Computed values

Experimentally, unstrained Li2O (Fm-3m) has a volume of 8.26 Å³/atom (diffraction). We ran PBE on Li2O (Fm-3m) (+0.8% biaxial strain in the (111) plane) and found that its cell volume per atom is 8.4 Å³/atom.
We ran PBEsol on CaFe2Si4O12 (C2) (remark: not the ground state) and found that its cell volume per atom is 11.4 Å³/atom.